Calculated properties

At the rev-vdW-DF2 level, 2H-VTe2 shows a DOS at the Fermi level of 0.368 states/eV per atom, a spin polarisation near the Fermi level of -49.15 % and a highest spin moment of any atom of 0.867 Bohr magnetons.
At the HSE level, ordered ZnS0.5Se0.5 (space group P-4m2, #115) shows a calculated band gap of 2.79 eV.
At the SevenNet-l3i5+D3(BJ) (machine-learned potential) level, ordered W0.75Mo0.25Se2 (space group Pmm2, #25) (external pressure of 3 GPa) shows a cell volume per atom of 18.9 Å³ per atom.
According to rSCAN, the palladium platinum nickel oxide PdPtNi2O4 (space group C2/m, #12) (ε_biax = +2.4% in the (100) plane) has a calculated band gap of 0.00 eV.
According to LDA, ordered Ga0.2Al0.8As (space group Imm2, #44) (under uniaxial strain of +0.5% in the [001] direction) has a minimum optical phonon frequency ω_min at the Γ point (imaginary modes negative) of 67.24 1/cm, a mean high-frequency relative permittivity of 10.20 and a directionally averaged long-wavelength refractive index of 3.194.
At the HSE06@PBE level, the tin tungsten oxide SnWO5 (space group Pmc21, #26) (under uniaxial strain of +1% in the [001] direction) shows a calculated band gap of 3.35 eV.
According to rSCAN, intermetallic InSn (space group P3m1, #156) has a cell volume per atom of 26.8 Å³ per atom.
At the r2SCAN+D3(BJ) level, ordered Sn0.25Ge0.75 (space group P-4m2, #115) (remark: doubtful: it includes the strain energy of another functional's geometry) shows a ΔHf of 0.05 eV atom⁻¹.
At the HSEsol level, the indium gallium aluminum arsenide InGa3AlAs5 (space group C2, #5) (C2 atomic arrangement with 50% mixed pairs) (remark: doubtful: it includes the strain energy of another functional's geometry) shows an E_rel (reference: Imm2 ordering, 40% unlike pairs) of -1.077 meV/atom.
According to LDA, CrNb3S6 (space group P6322) (spins ferromagnetic) has a net spin moment of 0.00 μ_B/atom. As measured, CrNb3S6 (sqrt3 x sqrt3 Cr-intercalated 2H-NbS2, P6322) has a saturation moment per atom of 0.29 μB (4.2 K, M(H) magnetometry).
According to MACE-MPA-0 (machine-learned potential), SrPb2Zr3O9 (space group Amm2) has a cell volume per atom of 15.1 Å³ per atom.
According to r2SCAN+rVV10, rock salt TiN (space group Fm-3m, #225) (remark: without LO-TO splitting) has a maximum zone-center phonon frequency (no LO-TO splitting) of 531 1/cm.
According to GGA-PBE, GeWO5 (space group Pm) (on the lattice of SnWO5) (remark: doubtful) has a density of states within about 0.2 eV of the Fermi energy of 0.081 states/eV per atom.
According to GGA-PBE, the barium hafnium titanium oxide Ba3HfTi2O9 (space group Cmmm, #65) (under uniaxial strain of -2% in the [100] direction) has a distance from Hf to its farthest first-shell neighbor of 2.091 Å and an average transverse strain of 0.473 %.
At the SCAN level, intermetallic LaPd5 (space group P6/mmm, #191) (ε_biax = +1.5% in the (0001) plane) shows a calculated band gap of 0.00 eV.
At the GGA-PBEsol level, TiSi2C2Sn (space group P3m1, #156) (external pressure of 2 GPa) shows an a-axis length of 3.076 Å, a c of 10.21 Å, a ρ_calc of 4.899 g/cm^3, a nearest-neighbor distance averaged over all atoms of 2.057 Å, a shortest center-to-vertex distance in the C coordination polyhedron of 1.868 Å and a distance from C to its farthest first-shell neighbor of 1.897 Å.
At the MACE-MPA-0 (machine-learned potential) level, intermetallic Na2Mg5Sn3 (space group I4/mmm, #139) (ε_biax = +0.75% in the (001) plane) shows a cell volume per atom of 26.3 Å³ per atom.
At the GGA-PBE level, FeI3O9 (space group P63, #173) (uniaxial ε_[0001] = +2.4%, ε⊥ = 0) (remark: not the ground state; doubtful) shows a calculated band gap of 0.90 eV. When unstrained FeI3O9 (P63) is measured, the optical gap is 2.1 eV (taken as an indirect gap, at an unstated temperature, by optical absorption).
At the PET-OMat-S+D3(BJ) (machine-learned potential) level, the yttrium scandium indium nitride Y2ScInN4 (space group Cccm, #66) shows a polycrystalline transverse sound velocity of 4.233 km/s and a ΘD (elastic) of 590.1 K.
At the GGA-PBE level, intermetallic CuCd3 (space group Pm-3m, #221) shows a cell volume per atom of 19.1 Å³ per atom.
According to PET-OMAD-S (machine-learned potential), ZrSi4Ge5 (space group I-4m2, #119) (remark: without LO-TO splitting) has a maximum zone-center phonon frequency (no LO-TO splitting) of 392 1/cm.
According to PET-OMat-S (machine-learned potential), the magnesium cobalt oxide MgCoO2 (space group P3m1, #156) (remark: not the ground state) has a bulk modulus B0 of 120 GPa.
At the GFN1-xTB (tight binding) level, ordered W0.75Mo0.25S2 (space group P-6m2, #187) (external pressure of 3 GPa) shows a cell volume per atom of 16.4 Å³ per atom.
At the GGA-PBE level, Li2Pb2Mg2O5 (space group P-3m1) (remark: without LO-TO splitting) shows a maximum zone-center phonon frequency (no LO-TO splitting) of 584 1/cm.
At the PBE+D3(BJ) level, ordered W0.5Mo0.5S2 (space group P-6m2, #187) (under uniaxial strain of +1% in the [1-100] direction) (remark: without LO-TO splitting) shows a maximum zone-center phonon frequency (no LO-TO splitting) of 465 1/cm.
According to GGA-PBE, Nb2CoFeS2 (space group Pm) has a density of states within about 0.2 eV of the Fermi energy of 0.874 states/eV per atom, a spin polarisation near the Fermi level of -10.37 % and a highest spin moment of any atom of 2.388 Bohr magnetons.
According to LDA, the titanium tantalum carbide Ti4TaC5 (space group I4/mmm, #139) (at the lattice parameters of Zr4TaC5) has a density of states within about 0.2 eV of the Fermi energy of 0.253 states/eV per atom.
According to GGA-PBEsol, the manganese iron silicide MnFeSi4 (space group I422, #97) has a ρ_calc of 5.058 g/cm^3, a nearest-neighbor distance averaged over all atoms of 2.395 Å, an a-axis length of 5.575 Å, a c of 4.714 Å and an average distance from the Si site to its 15 nearest neighbors of 2.754 Å.
According to r²SCAN, the hafnium carbide HfC (space group P63mc, #186) has a ΔHf of -0.63 eV atom⁻¹. In experiments on HfC (B1, Fm-3m), the formation enthalpy is -230.3 kJ/mol (298 K).
At the GGA-PBE level, the magnesium hafnium zirconium oxide Mg2HfZrO6 (space group Amm2, #38) (external pressure of 12 GPa) shows a ρ_calc of 5.273 g/cm^3, a nearest-neighbor distance averaged over all atoms of 1.946 Å and an average distance from the Mg site to its 12 nearest neighbors of 2.800 Å.
According to GGA-PBEsol, CdZnSSe (space group P3m1, #156) has a calculated band gap of 0.59 eV. Measurements on Cd0.5Zn0.5S0.5Se0.5 (wurtzite, P63mc) find a band gap of 2.45 eV (film, 300 K, optical transmission).
According to GFN1-xTB (tight binding), SnSi4C5 (space group R3m) (+1.5% biaxial strain in the (0001) plane) has a strain energy per atom of 7.825 meV/atom and a mean biaxial stress (tension positive) of 6.983 GPa.